Computed values

1. trigonal InLiCs₂Cl₆ in P3̄m1: PET-OMat-S (machine-learned potential) volume 31.0 Å³ per atom [expt.: InLiCs2Cl6 (R-3m): volume 28.02 Å³/atom (diffraction)]
2. K2NiF4-type VSr₂O₄, +2.4% biaxial strain in the (100) plane: MACE-MPA-0 (machine-learned potential) volume 14.1 Å³ per atom [expt.: unstrained VSr2O4 (I4/mmm): volume 13.22 Å³/atom (diffraction)]
3. SrPd2In in R-3m: LDA density of states within about 0.2 eV of the Fermi level 0.479 states/eV per atom, mean Fermi velocity 6.806 10⁵ m/s
4. tetragonal HfZnCu₂Se₄ in I4̄2m: r²SCAN lowest optical phonon at the zone centre (negative if imaginary) 51.53 cm⁻¹